Compound  Symmetry  Case  Functional  Volume per atom [Å3/atom]  experimental value
SnSi2Ge3  Imm2  uniaxial strain ε = -2% along [010]  GGA-PBEsol  23.2  -
Y2ScInN4  P2/m  -1% biaxial strain in the (010) plane  GGA-PBEsol  12.9  -
indium gallium sulfide (InGaS2)  P4/mmm  -  GGA-PBEsol  19.8  -
LiPSe2  Cc  -  PET-OMat-S (machine-learned potential)  22.0  -
AgInS2  P3m1  -  DFT-LDA  23.6  AgInS2 (R-3m): volume = 19.76 Å³/atom (diffraction)
Gd2MnAlO6  R-3  -  PET-OMat-S (machine-learned potential)  11.2  -
sodium gold antimonide (Na3Au3Sb2)  R-3m  -  MACE-MPA-0 (machine-learned potential)  25.9  -
tungsten molybdenum oxide (WMoO6)  Amm2  (001) plane strained biaxially by -1%  r²SCAN  14.0  -
TaN  P-62m  -0.75% biaxial strain in the (10-10) plane  PET-OMat-S (machine-learned potential)  11.4  unstrained TaN (P-62m): volume = 11.34 Å³/atom (diffraction)
scandium indium gallium nitride (Sc2InGa3N6)  Pm  (010) plane strained biaxially by +0.75%  GGA-PBEsol  10.7  -
cadmium zinc selenide (Cd2ZnSe3)  P3m1  -  r²SCAN+D3(BJ)  26.2  -
Nb3AsP2  Cc  -  PET-OMat-S (machine-learned potential)  16.7  -
Nb2CuAl intermetallic  Pmmm  (001) plane strained biaxially by -0.5%  PET-OMat-S (machine-learned potential)  16.0  -
Sn6C5Ge  P3m1  -  rev-vdW-DF2  18.0  -
mercury tin selenide (HgSnSe3)  P3m1  -  DFT-LDA  23.6  -
zirconium tin selenide (ZrSnSe4)  Imma  -  GGA-PBE  27.7  -